* VNICl3 [P-1]: HISS (remark: doubtful) hole mass (harmonic mean over directions) 1.577 m_e
* lanthanum stannate pyrochlore, Lu_La defect, site fraction 1/8: CAM-B3LYP calculated widest gap near the Fermi level 7.507 eV, calculated gap between filled and empty levels 7.507 eV; vs lab value: undoped La2Sn2O7 (cubic, Fd-3m): optical gap = 3.93 eV (hydrothermal powder, 13 nm crystallites, from absorption edge, UV-vis diffuse reflectance)
* Zn4SSe3 [P3m1]: hybrid DFT (HSE06) calculated widest gap near the Fermi level 2.448 eV, calculated gap between filled and empty levels 2.448 eV
* LaFeSi2 [R-3m], (11-20) surface, 3.9 Å film: DFT (PBEsol) work function 3.72 eV
* Ti3WAl2 [P4/mmm]: SG4 density of states within about 0.4 eV of the Fermi level 0.735 states/eV per atom
* AgBF5 [P4/n], O substituting for F (2-fold site), 5% O: DFT (r2SCAN) lattice constant a 6.637 Å, lattice constant c 3.991 Å, mean distance from the doped site to its 2 nearest neighbours 1.919 Å, change in volume per atom -0.650 %
* In7Sn3 [P6_3mc], Ga_In defect (6-fold site), site fraction 1/28: DFT (r2SCAN) substitution energy 0.02 eV
* Hf2IrSi2 [C2/m], Bi_Si defect, site fraction 1/12: DFT (PBEsol) substitution energy 4.03 eV
* Pt3Cu, (110) slab, thickness ≈ 10 Å, indexed as {100} in the underlying cubic cell, Ni substituted for the outermost Pt: DFT (PBEsol) work function 4.80 eV
* TiRuAl2 [F-43m]: DFT (PBEsol) volume 14.2 Å³ per atom
* Au3Cu2Ge (110) surface [P4/mmm], film 6.6 angstroms in thickness: HSE12+SOC (remark: doubtful) work function 4.95 eV
* CsAgO [I4/mmm]: r2SCAN+D3(BJ) volume 26.5 Å³ per atom; vs lab value: volume = 26.96 Å³/atom (diffraction)